We ran GW (G0W0 from LDA) on rock-salt CaS (Fm-3m, cubic) and found that its theoretical direct band gap is 5.004 eV. In the lab, it shows a smallest direct gap of 5.3 eV.

When rock-salt RbBr (Fm-3m) is calculated with PBE, the V/N is 43 Å³ per atom. When RbBr (Fm-3m) is measured, the volume is 40.65 Å³/atom (diffraction).

When rock-salt SrO is calculated with HSE06@PBE, the theoretical direct band gap is 5.092 eV. Experimentally, it has a smallest direct gap of 5.79 eV (NaCl type, single crystal, 2 K, direct gap at X point).

We ran PET-OMAD-S (machine-learned potential) on K4SeS (P4/mmm) and found that its S-wave velocity of the polycrystalline material is 2.125 km s⁻¹ and its Debye temperature from elastic constants is 215.7 K.

When γ-VH₂ (Fm-3m, cubic) is calculated with PBEsol, the electronic density of states near the Fermi level (within about 0.2 eV) is 0.453 states/eV per atom, the average Fermi velocity is 3.555 10⁵ m/s, the direction-averaged ωp is 5.177 eV and the orientation-averaged ρλ product is 7.029 10⁻¹⁶ Ω m².

We ran PBEsol on C49 TiSi₂ (Cmcm, orthorhombic) (remark: without LO-TO splitting) and found that its highest phonon wavenumber at q = 0 (without LO–TO splitting) is 467 cm-1.

We ran PET-OMAD-S (machine-learned potential) on luzonite-type InGa₃P₄ and found that its Hill shear modulus is 38.88 GPa, its aggregate Young's modulus Y (VRH) is 99.42 GPa, its highest Γ-point phonon frequency of the simulation cell is 346.9 cm-1, its ΔH_mix relative to InP (F-43m) and GaP (F-43m) is 18.98 meV atom⁻¹, its VRH Poisson's ratio is 0.278 and its Vickers hardness HV from an empirical formula is 5.872 GPa.

We ran PET-OMat-S (machine-learned potential) on TaVC (P3m1, trigonal) and found that its E_f is -0.5 eV atom⁻¹.

When antifluorite Li2S (Fm-3m) (+1.2% biaxial strain in the (111) plane) is calculated with GLLB-SC, the theoretical band-gap energy is 5.9 eV.

When GaBAs₂ (R3m, rhombohedral) (+1.6% biaxial strain parallel to (0001)) is calculated with PBEsol, the V/N is 18 Å³ per atom.

We ran PET-OMAD-S (machine-learned potential) on Al2PAs (P-4m2) (remark: without LO-TO splitting) and found that its highest phonon wavenumber at q = 0 (without LO–TO splitting) is 409 cm-1.

We ran PET-OMAD-S (machine-learned potential) on AlB2-type ScB₂ and found that its elastic stiffness constant C44 is 169.7 GPa, its highest Γ-point phonon frequency of the simulation cell is 767.3 cm-1, its VRH Poisson's ratio is 0.120, its longitudinal sound speed in the polycrystalline material is 10.58 km s⁻¹, its S-wave velocity of the polycrystalline material is 6.951 km s⁻¹ and its Debye temperature from elastic constants is 1058 K. In the lab, it shows a Debye temperature of 790 K (AlB2 type, calorimetric, corrected value from low-temperature heat capacity).

We ran PBEsol on Cs₂SnI₆ double perovskite and found that its min. optical phonon freq. at Γ (imag. as negative) is 10.15 cm-1.

We ran PBEsol on MgCuO₂ (R3m, rhombohedral) and found that its theoretical band-gap energy is 0.0 eV.

When antifluorite Rb₂Se is calculated with r2SCAN, the theoretical band-gap energy is 2.2 eV.

When NiAsSe (P2₁3, cubic) is calculated with PBEsol, the compression modulus is 121 GPa.